Calculated properties

At the PBE level, aluminium iodide (AlI3) (space group #14) shows an atomic volume of 54.9 A^3/atom. When it is measured, the volume is 41.17 Å³/atom (diffraction).
At the optB88-vdW level, NaV2O4 (space group #15) shows an atomic volume of 11.3 A^3/atom. In the lab, it shows a volume of 11.58 Å³/atom (293 K, diffraction).
At the rev-vdW-DF2 level, β-disodium disulfide shows an atomic volume of 21.9 A^3/atom. When Na2S2 (R-3m) is measured, the volume is 26.23 Å³/atom (diffraction).
According to HSEsol, D023 HfAl3 (space group I4/mmm) has an atomic volume of 16.7 A^3/atom.